First-principles data

## orthorhombic Co6Sc3TiZr2 (space group Cmmm), ε_biax = -1.2% in the (001) plane
PBEsol results
volume: 14.5 Å^3/atom

## Mo2GaC MAX phase (space group P63/mmc), +1% biaxial strain in the (0001) plane
MACE-MPA-0 (machine-learned potential) results
volume: 13.4 Å^3/atom

## orthorhombic Mn3Sn2Ti6Tl (space group Cmmm)
HSE06 results
volume: 16.1 Å^3/atom

## Zn6Se5O (space group Pm)
r2SCAN50+SOC results
volume: 20.5 Å^3/atom

## hexagonal AgCaSb (space group P6_3mc)
PBEsol results
volume: 24.0 Å^3/atom
experiment: AgCaSb (Pnma): volume 24.75 Å³/atom (diffraction)

## trigonal Au3RbS2 (space group P-3m1)
HSE06 results
volume: 30.7 Å^3/atom

## GaAl5P3Sb3 (space group Pmm2)
r2SCAN results
volume: 24.5 Å^3/atom

## tetragonal Al5Ir4Ta (space group P4/mmm)
MACE-MPA-0 (machine-learned potential) results
volume: 14.2 Å^3/atom

## cubic Rh3Sb (space group Pm-3m), ε_biax = +2.4% in the (001) plane
PBEsol+SOC results
volume: 15.2 Å^3/atom

## tetragonal PPt3Y (space group P4mm)
PET-OMat-S (machine-learned potential) results
volume: 17.7 Å^3/atom

## tetragonal PdRh2Ti3 (space group P4/mmm)
r2SCAN results
volume: 15.1 Å^3/atom

## monoclinic Ag2BaSSeSiTe2 (space group Cm)
r2SCAN results
volume: 28.5 Å^3/atom

## zinc-blende manganese mononitride
BEEF-vdW results
volume: 9.8 Å^3/atom

## orthorhombic ordered PtSe0.5S0.5 (space group Fmmm)
HISS results
volume: 19.9 Å^3/atom

## trigonal CV2 (space group P-3m1), under uniaxial strain of +2.4% in the [11-20] direction
PET-MAD-S 1.6 (machine-learned potential) results
volume: 10.9 Å^3/atom
experiment: unstrained CV2 (Pbcn): volume 10.99 Å³/atom (diffraction)

## trigonal LaLuO6Y2 (space group P3m1)
vdW-DF2 results
volume: 15.0 Å^3/atom

## orthorhombic Hg3SSe2 (space group Cmc2_1)
r2SCAN results
volume: 28.4 Å^3/atom

## hexagonal CaCd5 (space group P6/mmm)
r2SCAN results
volume: 24.0 Å^3/atom

## rhombohedral Ge4N8SiZr (space group R3m)
SCAN+rVV10 results
volume: 10.3 Å^3/atom

## tetragonal MgSb4Sn2Zn (space group I-4), under 4.5 GPa pressure
PBEsol results
volume: 30.0 Å^3/atom

## orthorhombic CN3V4 (space group Pmm2)
r2SCAN results
volume: 8.6 Å^3/atom

## Y2IrSi (space group Amm2), -2% uniaxial strain along [001]
r2SCAN results
volume: 21.9 Å^3/atom

## tetragonal LaO8Si2Ta (space group I-4)
PBEsol results
volume: 10.5 Å^3/atom

## tetragonal InMn (space group P4/mmm)
AM05 results
volume: 16.7 Å^3/atom

## CdI2-type silicon disulfide, ε_biax = +1.5% in the (0001) plane
LDA results
volume: 17.8 Å^3/atom
experiment: unstrained SiS2 (I-42d): volume 21.34 Å³/atom (diffraction)

## cubic AgInLaMg (space group F-43m)
PET-OMAD-S (machine-learned potential) results
volume: 24.4 Å^3/atom

## V5Mo (space group C2/m)
WC results
volume: 13.5 Å^3/atom

## tetragonal YNi2B2C (yttrium nickel borocarbide) (space group I4/mmm)
CHGNet 0.3.0 (machine-learned potential) results
volume: 10.9 Å^3/atom

## BaIrRhB2 (space group F222)
r2SCAN+rVV10 results
volume: 17.4 Å^3/atom

## hexagonal Cd2MnS3 (space group P6_3mc)
PBEsol results
remark: not the ground state
volume: 23.5 Å^3/atom

## rhombohedral BiKSe2 (space group R3m), under 3 GPa pressure
MACE-MPA-0 (machine-learned potential) results
volume: 29.3 Å^3/atom
experiment: BiKSe2 (R-3m) at ambient pressure: volume 30.22 Å³/atom (298 K, diffraction)

## tetragonal Ba3Lu2O7 (space group I4/mmm), ε_biax = +2% in the (110) plane
MACE-MPA-0 (machine-learned potential) results
volume: 17.7 Å^3/atom